Simulation summary

GaBAs2 (space group P-4m2, tetragonal), +2% biaxial strain in the (001) plane
functional: PBEsol
volume: 18.4 Å³/atom

BaAlGeH (space group P3m1, trigonal), +0.8% uniaxial strain along [0001]
functional: PBEsol
volume: 20.8 Å³/atom
experiment: unstrained BaAlGeH (P3m1): volume 21.32 Å³/atom (300 K, diffraction)

cuprostibite (Cu2Sb)
functional: PBE
volume: 16.6 Å³/atom
experiment: volume 16.28 Å³/atom (diffraction)

3R-WSe2 (space group R3m, rhombohedral)
functional: r2SCAN+rVV10
volume: 20.7 Å³/atom
experiment: WSe2 (P63/mmc): volume 20.15 Å³/atom (diffraction)

B2NAs (space group P-4m2), -3% uniaxial strain along [110]
functional: PBEsol
volume: 9.3 Å³/atom

δ′-NbN (space group P6_3/mmc, hexagonal)
functional: PBEsol
volume: 10.4 Å³/atom
experiment: volume 10.55 Å³/atom (diffraction)

CuAl3 (space group P4/mmm)
functional: PET-OMAD-S (machine-learned potential)
volume: 14.6 Å³/atom

sellaite (MgF2)
functional: LDA
volume: 10.7 Å³/atom
experiment: volume 10.88 Å³/atom (diffraction)

zincblende GaAs, -1.5% biaxial strain in the (001) plane
functional: GFN1-xTB (tight binding)
volume: 23.7 Å³/atom
experiment: unstrained GaAs (F-43m): volume 22.59 Å³/atom (diffraction)

LiAg (space group P4/mmm), 3 + 3 superlattice
functional: MACE-MPA-0 (machine-learned potential)
volume: 17.9 Å³/atom
experiment: LiAg (Pm-3m): volume 15.90 Å³/atom (diffraction)

NaTiS2 (space group R-3m, rhombohedral)
functional: PBEsol
volume: 17.5 Å³/atom
experiment: volume 17.87 Å³/atom (diffraction)

CdMgSSe (space group P3m1, trigonal)
functional: BLYP
volume: 27.9 Å³/atom

B2 CoAl, +1.6% biaxial strain in the (001) plane
functional: PBE
volume: 11.8 Å³/atom

ScAl2GaN4 (space group R-3m)
functional: PBEsol
volume: 9.3 Å³/atom

MoCoAgCu (space group F-43m)
functional: EAM (force field)
volume: 14.3 Å³/atom

B32 LiAl
functional: r2SCAN
volume: 15.9 Å³/atom

Sr4Cl7F (space group P-43m)
functional: LDA
volume: 24.9 Å³/atom

SiGe (space group P-3m1)
functional: Tersoff (force field)
volume: 21.3 Å³/atom

zincblende BeSe, +1.5% uniaxial strain along [111]
functional: r2SCAN
volume: 17.4 Å³/atom

rock-salt ZrC (space group Fm-3m), at 3 GPa
functional: r2SCAN
volume: 12.9 Å³/atom
experiment: ZrC (Fm-3m) at ambient pressure: volume 12.98 Å³/atom (298 K, diffraction)

rocksalt HfN, +0.8% uniaxial strain along [110]
functional: r2SCAN
volume: 11.6 Å³/atom
experiment: unstrained HfN (Fm-3m): volume 11.53 Å³/atom (diffraction)

CrB-type VB (space group Cmcm, orthorhombic)
functional: PET-OMAD-S (machine-learned potential)
volume: 8.9 Å³/atom
experiment: volume 9.16 Å³/atom (295 K, diffraction)

wurtzite MgTe (space group P63mc)
functional: PBE+D3
volume: 33.8 Å³/atom
experiment: volume 32.42 Å³/atom (diffraction)

Mg2SiO4 (space group Fd-3m, cubic)
functional: vdW-DF-C09
volume: 9.5 Å³/atom
experiment: volume 9.36 Å³/atom (diffraction)